First-principles data

Formula	Symmetry	Theory	Average volume per atom [Å^3/atom]	experimental value
Eu2MgH6	P-3m1	DFT (r2SCAN)	11	-
CaP	P-62m	DFT (r2SCAN)	24	-
CoC2PO4NH6	P-1	r2SCAN+rVV10	9	volume 9.06 Å³/atom (293 K, diffraction)
Co9FeO20	P-1	r2SCAN+U+rVV10	10	-
α-Sr2CrO4	I4/mmm	r2SCAN+U	13	Sr2CrO4 (Pna21): volume 14.80 Å³/atom (diffraction)
Mg2Co5B4	Fmmm	DFT (r2SCAN)	10	-
YNi5	P6/mmm	DFT (r2SCAN)	13	volume 13.65 Å³/atom (diffraction)
La2Cu6P5	I4/mmm	DFT (r2SCAN)	16	-
LaCuGa3	I4mm	DFT (r2SCAN)	19	volume 19.17 Å³/atom (293 K, diffraction)
NbAuAl2	P4/mmm	DFT (r2SCAN)	16	-
Al	P6/mmm	DFT (r2SCAN)	22	Al (Fm-3m): volume 16.60 Å³/atom (diffraction)
LiNO3	R-3c	r2SCAN+rVV10	9	-
ZrMn4P2	P42/mnm	DFT (r2SCAN)	13	-
ordered Mg0.2Hg0.4Cd0.4Te	I-4m2	r2SCAN+rVV10	34	-
ZrGeSb	P4/nmm	DFT (r2SCAN)	21	-
MgMn2S4	I41/amd	DFT (r2SCAN)	20	-